According to PET-OMat-S (machine-learned potential), Cr3GeO8 in Pmmm (remark: without LO-TO splitting) has a top zone-centre optical mode of 744 cm⁻¹.
At the PBEsol+D3(BJ) level, LiH in Fm-3m (-1.6% uniaxial strain along [111]) (remark: without LO-TO splitting) shows a top zone-centre optical mode of 715 cm⁻¹. As measured, unstrained LiH (Fm-3m) has a highest zone-centre phonon of 592.4 cm⁻¹.
According to PBEsol, Sn<sub>2</sub>SrAs<sub>2</sub> in R-3m (-1.6% biaxial strain in the (0001) plane) (remark: without LO-TO splitting) has a top zone-centre optical mode of 196 cm⁻¹.
According to GFN1-xTB (tight binding), a nanosheet of MoSSe (+3.6% uniaxial strain along a shortest lattice vector) (remark: without LO-TO splitting) has a top zone-centre optical mode of 370 cm⁻¹.
According to PBEsol, BaPd2P2 in P4/mmm (remark: without LO-TO splitting) has a top zone-centre optical mode of 325 cm⁻¹.
According to MACE-MPA-0 (machine-learned potential), ordered Sc<sub>0.5</sub>Al<sub>0.5</sub>Ti<sub>2</sub>N in P-6m2 (remark: without LO-TO splitting) has a top zone-centre optical mode of 508 cm⁻¹.
At the PET-OMat-S (machine-learned potential) level, Ta3VB4 in Pm (remark: without LO-TO splitting) shows a top zone-centre optical mode of 662 cm⁻¹.
At the MACE-MPA-0 (machine-learned potential) level, a nanosheet of HfSTe (+0.5% biaxial strain in its plane) (remark: without LO-TO splitting) shows a top zone-centre optical mode of 260 cm⁻¹.
According to MACE-MPA-0 (machine-learned potential), ZnVO3 in Cmcm (remark: without LO-TO splitting) has a top zone-centre optical mode of 900 cm⁻¹.
At the GFN1-xTB (tight binding) level, ordered Si<sub>0.25</sub>Ge<sub>0.75</sub> in P-6m2 (+2% uniaxial strain along [1-100]) (remark: without LO-TO splitting) shows a top zone-centre optical mode of 366 cm⁻¹.
At the LDA level, TaSi in Cmmm (remark: without LO-TO splitting) shows a top zone-centre optical mode of 400 cm⁻¹.
According to PBEsol, ZnPb<sub>2</sub>O<sub>3</sub> in C2/m (remark: without LO-TO splitting) has a top zone-centre optical mode of 529 cm⁻¹.
According to PBE, PbRh in P6<sub>3</sub>/mmc (remark: without LO-TO splitting) has a top zone-centre optical mode of 169 cm⁻¹.
According to PBE, indium (In) in P6/mmm (remark: without LO-TO splitting) has a top zone-centre optical mode of 90 cm⁻¹.
At the PBEsol level, InBi<sub>2</sub>N<sub>3</sub> in P-3m1 (remark: without LO-TO splitting) shows a top zone-centre optical mode of 426 cm⁻¹.
At the PBE level, ordered Sr<sub>0.5</sub>Ba<sub>0.5</sub>TiO<sub>3</sub> in P4/mmm (remark: without LO-TO splitting) shows a top zone-centre optical mode of 715 cm⁻¹.